Ca3SnO in Pm-3m, with the lattice vectors of Sr3SnO; MACE-MPA-0 (machine-learned potential); Hill-averaged shear modulus G_H 26.02 GPa; Hill-averaged Young's modulus 57.44 GPa; elastic stiffness constant C11 46.05 GPa; elastic stiffness constant C12 13.21 GPa; elastic stiffness constant C44 35.42 GPa
CdS in P63mc, on the lattice of CdSe; Stillinger-Weber (force field); Hill-averaged shear modulus G_H 36.06 GPa; Hill-averaged Young's modulus 85.22 GPa; elastic stiffness constant C11 94.56 GPa; elastic stiffness constant C12 21.64 GPa; elastic stiffness constant C13 17.58 GPa; elastic stiffness constant C33 98.61 GPa [lab value: unstrained CdS (B4 (α-ZnS type), P63mc): C12 = 52.08 GPa (300 K); unstrained CdS (P63mc): shear modulus = 15 GPa, C11 = 90.7 GPa, C13 = 47.9 GPa; unstrained CdS (hexagonal, P63mc): Young's modulus = 42 GPa (polycrystal, 293 K), C33 = 91.83 GPa (single crystal, 298 K)]
MoCr3O8 in Cmmm; SevenNet-0 (machine-learned potential); Hill-averaged shear modulus G_H 56.01 GPa; Hill-averaged Young's modulus 150.8 GPa
Cd4HgS5 in P6_3mc; Stillinger-Weber (force field); Hill-averaged shear modulus G_H 37.64 GPa; Hill-averaged Young's modulus 94.04 GPa; total energy with respect to the P3m1 configuration with 20% unlike-atom pairs -0.001 meV per atom
In3PAs2 in Imm2; PET-OMat-S (machine-learned potential); Hill-averaged shear modulus G_H 27.67 GPa; Hill-averaged Young's modulus 70.31 GPa; Hill-averaged Poisson ratio 0.270; calculated Vickers hardness (empirical relation) 4.179 GPa; longitudinal sound velocity v_l (polycrystalline) 4.154 km/s; polycrystalline shear wave velocity 2.331 km/s
AuCrO2 in C2/m; DFT (r2SCAN); Hill-averaged shear modulus G_H 58.68 GPa; Hill-averaged Young's modulus 158.8 GPa; maximum atom-resolved spin moment 2.415 μB; Hill-averaged Poisson ratio 0.353; longitudinal sound velocity v_l (polycrystalline) 5.148 km/s; polycrystalline shear wave velocity 2.452 km/s
Y2ScInN4 in R3m; SevenNet-0+D3(BJ) (machine-learned potential); Hill-averaged shear modulus G_H 79.79 GPa; Hill-averaged Young's modulus 205.8 GPa; elastic stiffness constant C11 280.4 GPa; elastic stiffness constant C12 118.9 GPa; elastic stiffness constant C13 100.9 GPa; elastic stiffness constant C33 266.1 GPa
Mg4SeTe3 in Pmm2; PET-OMAD-S+D3(BJ) (machine-learned potential); Hill-averaged shear modulus G_H 10.18 GPa; Hill-averaged Young's modulus 28.15 GPa; Hill-averaged Poisson ratio 0.382; longitudinal sound velocity v_l (polycrystalline) 3.727 km/s; polycrystalline shear wave velocity 1.628 km/s; Debye temperature derived from elastic moduli 175.8 K
wurtzite SiGe in P63mc; PET-MAD-S 1.6 (machine-learned potential); Hill-averaged shear modulus G_H 49.00 GPa; Hill-averaged Young's modulus 122.1 GPa; ΔE relative to P-6m2 4.05 meV per atom; Hill-averaged Poisson ratio 0.246; calculated Vickers hardness (empirical relation) 7.400 GPa; longitudinal sound velocity v_l (polycrystalline) 6.104 km/s
wurtzite indium arsenide, with the lattice vectors of InP; DFT (PBE); Hill-averaged shear modulus G_H 23.47 GPa; Hill-averaged Young's modulus 64.17 GPa; elastic stiffness constant C11 114.4 GPa; elastic stiffness constant C12 69.91 GPa; elastic stiffness constant C13 54.97 GPa; elastic stiffness constant C33 136.0 GPa [lab value: unstrained InAs (F-43m): shear modulus = 28 GPa, Young's modulus = 74 GPa]
CdBe3S2Se2 in P3m1; PET-OMAD-S (machine-learned potential); Hill-averaged shear modulus G_H 37.86 GPa; Hill-averaged Young's modulus 96.72 GPa; elastic stiffness constant C11 118.4 GPa; elastic stiffness constant C12 45.34 GPa; elastic stiffness constant C13 39.67 GPa; elastic stiffness constant C33 171.8 GPa
Pb2Ge2SeTe3 in Pmmm; MACE-MPA-0 (machine-learned potential); Hill-averaged shear modulus G_H 24.28 GPa; Hill-averaged Young's modulus 61.72 GPa; Hill-averaged Poisson ratio 0.271; longitudinal sound velocity v_l (polycrystalline) 3.326 km/s; polycrystalline shear wave velocity 1.865 km/s; Debye temperature derived from elastic moduli 198.1 K
TiTaO4 in R-3m; CHGNet 0.3.0 (machine-learned potential); Hill-averaged shear modulus G_H 80.25 GPa; Hill-averaged Young's modulus 217.8 GPa; elastic stiffness constant C11 351.4 GPa; elastic stiffness constant C12 167.3 GPa; elastic stiffness constant C13 227.8 GPa; elastic stiffness constant C33 350.8 GPa
CrMnZnAl9 in P-6m2; SevenNet-0 (machine-learned potential); Hill-averaged shear modulus G_H 24.81 GPa; Hill-averaged Young's modulus 68.64 GPa; elastic stiffness constant C11 166.9 GPa; elastic stiffness constant C12 92.93 GPa; elastic stiffness constant C13 69.30 GPa; elastic stiffness constant C33 113.5 GPa
InGaSb2 in F-43m; PET-MAD-S 1.6 (machine-learned potential); Hill-averaged shear modulus G_H 23.84 GPa; Hill-averaged Young's modulus 60.55 GPa; max. Γ phonon freq. (computed cell) 199.6 cm-1; configurational energy (P-4m2 ordering taken as zero) 4.598 meV per atom; Hill-averaged Poisson ratio 0.270; calculated Vickers hardness (empirical relation) 3.600 GPa
indium(I) iodide (InI) in Pm-3m; PET-MAD-S 1.6 (machine-learned potential); Hill-averaged shear modulus G_H 8.05 GPa; Hill-averaged Young's modulus 21.14 GPa; elastic stiffness constant C11 33.01 GPa; elastic stiffness constant C12 11.79 GPa; elastic stiffness constant C44 6.68 GPa; Hill-averaged Poisson ratio 0.313
NaCl-type tin monosulfide, with the lattice vectors of PbS; DFT (PBEsol); Hill-averaged shear modulus G_H 29.58 GPa; Hill-averaged Young's modulus 72.36 GPa; elastic stiffness constant C11 107.4 GPa; elastic stiffness constant C12 11.62 GPa; elastic stiffness constant C44 21.21 GPa; Hill-averaged Poisson ratio 0.223 [lab value: unstrained SnS (Pnma): shear modulus = 23.11 GPa (polycrystal, 97% dense, ultrasonic speeds), Young's modulus = 39.6 GPa (ultrasonic pulse echo), Poisson's ratio = 0.37 (ultrasonic pulse echo)]
Ba3TaTi2O9 in P4/mmm; SevenNet-l3i5 (machine-learned potential); Hill-averaged shear modulus G_H 85.11 GPa; Hill-averaged Young's modulus 211.8 GPa; elastic stiffness constant C11 278.7 GPa; elastic stiffness constant C12 99.35 GPa; elastic stiffness constant C13 83.07 GPa; elastic stiffness constant C33 183.4 GPa
Al3P2As in Imm2; GFN1-xTB (tight binding); Hill-averaged shear modulus G_H 35.37 GPa; Hill-averaged Young's modulus 90.70 GPa; Hill-averaged Poisson ratio 0.282; calculated Vickers hardness (empirical relation) 5.341 GPa; longitudinal sound velocity v_l (polycrystalline) 6.436 km/s; polycrystalline shear wave velocity 3.545 km/s
CrMoN2 in P3m1; PET-OMat-S (machine-learned potential); Hill-averaged shear modulus G_H 196.6 GPa; Hill-averaged Young's modulus 485.6 GPa; elastic stiffness constant C11 522.2 GPa; elastic stiffness constant C12 164.2 GPa; elastic stiffness constant C13 166.8 GPa; elastic stiffness constant C33 737.6 GPa
rubidium triiodide (RbI3) in I4/mmm; PET-MAD-S 1.6 (machine-learned potential); Hill-averaged shear modulus G_H 4.23 GPa; Hill-averaged Young's modulus 11.38 GPa; elastic stiffness constant C11 36.58 GPa; elastic stiffness constant C12 27.47 GPa; elastic stiffness constant C13 2.32 GPa; elastic stiffness constant C33 9.50 GPa
Mg5S3Se2 in R3m; PET-OMat-S (machine-learned potential); Hill-averaged shear modulus G_H 17.25 GPa; Hill-averaged Young's modulus 46.40 GPa; elastic stiffness constant C11 77.55 GPa; elastic stiffness constant C12 38.00 GPa; elastic stiffness constant C13 33.05 GPa; elastic stiffness constant C33 85.00 GPa
hcp aluminum in P6_3/mmc, initial structure: hcp; EAM (force field); Hill-averaged shear modulus G_H 19.97 GPa; Hill-averaged Young's modulus 54.39 GPa; structural energy difference ΔE relative to the fcc phase 27.79 meV per atom [lab value: Al (Fm-3m): shear modulus = 26 GPa (bulk), Young's modulus = 70.3 GPa (293 K)]
YSi2TaO8 in I-4; MACE-MPA-0 (machine-learned potential); Hill-averaged shear modulus G_H 88.73 GPa; Hill-averaged Young's modulus 232.2 GPa; elastic stiffness constant C11 378.3 GPa; elastic stiffness constant C12 169.7 GPa; elastic stiffness constant C13 129.7 GPa; elastic stiffness constant C33 253.7 GPa